wurtzite gallium phosphide (P63mc), (0001) plane strained biaxially by +0.75%
functional: GFN1-xTB (tight binding)
V/N: 23 Å³/atom
experiment: unstrained GaP (F-43m): volume 20.24 Å³/atom (diffraction)

w-aluminum nitride, +1.2% [0001] uniaxial strain
functional: MEAM (force field)
V/N: 10 Å³/atom
experiment: unstrained AlN (P63mc): volume 10.43 Å³/atom (diffraction)